SbAsO<sub>5</sub> in C2/c; HSE06@PBE; calculated band gap: 3.50 eV
wurtzite aluminium nitride(10-10) slab in P6<sub>3</sub>mc, 5.4 Å slab; PBE0@PBE; calculated band gap: 4.53 eV [experimental value: bulk AlN (hexagonal, P63mc): band gap = 5.9 eV (293 K)]
gallium monoselenide in P-6m2, 2D sheet, 4-layer slab; HSE06@PBE; calculated band gap: 1.81 eV [experimental value: GaSe (trilayer, P-6m2): band gap = 2.3 eV (few layers, film, 3 layers, scanning tunnelling spectroscopy)]
Hf3WO8 in P-4m2; DFT (PBE); calculated band gap: 0.00 eV
ordered Si<sub>0.375</sub>Ge<sub>0.625</sub> in P-43m; HSE06 hybrid DFT; calculated band gap: 0.91 eV
AgLiS in Cmcm; PBE+D3(BJ); calculated band gap: 1.52 eV
ordered InSb<sub>0.25</sub>As<sub>0.75</sub> in P-43m; PBE+D3(BJ); calculated band gap: 0.00 eV
WSeTe, 2D sheet; HSE06 hybrid DFT; calculated band gap: 1.97 eV
YAP (yttrium monoaluminate), (100) surface, 5.3 Å slab; DFT-LDA; calculated band gap: 3.36 eV
Fe3PtPdNi in Amm2, (010) surface, 5.5 Å film; DFT (PBEsol); calculated band gap: 0.00 eV
tungsten(IV) sulfide in P6<sub>3</sub>/mmc, 2D sheet, 2-layer slab; PBE+D3(BJ); calculated band gap: 1.36 eV [experimental value: WS2 (P63/mmc): band gap = 2.73 eV (monolayer, two-photon absorption)]
LiGaSe2 in I-42d, (110) surface, 6.2 Å film; HSE06@PBE; calculated band gap: 3.33 eV [experimental value: bulk LiGaSe2 (I-42d): band gap = 3.4 eV (powder, optical band gap)]